First-principles data

Within DFT (r2SCAN), BiLaO3 (P21/c) is found to have an atomic volume of 17 A^3/atom.

PdK5SbH2 (P4/mmm) was studied in DFT (r2SCAN), where its atomic volume equals 31 A^3/atom.

Within r2SCAN+rVV10, ThSb3 (P4/nmm) is found to have an atomic volume of 29 A^3/atom.

Within hybrid DFT (HSE06), cesium hexafluorostannate (P-3m1) is found to have an atomic volume of 20 A^3/atom.

BiCaI (P4/nmm) was studied in optB86b-vdW, where its atomic volume equals 32 A^3/atom.

Within r2SCAN+rVV10, SnGeOF2 (C2/m) is found to have an atomic volume of 17 A^3/atom.

Within r2SCAN+rVV10, Li2BC (P63/mmc) is found to have an atomic volume of 10 A^3/atom.

Within r2SCAN+rVV10, WK2S4 (Pnma) is found to have an atomic volume of 28 A^3/atom.

Within DFT (r2SCAN), KTaN2 (Pna21) is found to have an atomic volume of 19 A^3/atom.

Within r2SCAN+rVV10, BaP3 (P21/c) is found to have an atomic volume of 25 A^3/atom.

Within r2SCAN+rVV10, CsHBrCl (Pmmn) is found to have an atomic volume of 35 A^3/atom.

Experimentally, Bi2Se3 (R-3m) has a volume of 28.38 Å³/atom (diffraction). bismuth selenide (Fddd) was studied in r2SCAN+rVV10, where its atomic volume equals 31 A^3/atom.

CaMnAsH (R-3m) was studied in DFT (r2SCAN), where its atomic volume equals 19 A^3/atom.

Within DFT (r2SCAN), Sn2InBa (P4/mmm) is found to have an atomic volume of 31 A^3/atom.

Experimentally, InBO3 (R-3c) has a volume of 10.36 Å³/atom (296 K, diffraction). calcite-type indium borate (R-3c) was studied in DFT (r2SCAN), where its atomic volume equals 10 A^3/atom.

Within DFT (r2SCAN), SnMgLa2O6 (R-3) is found to have an atomic volume of 13 A^3/atom.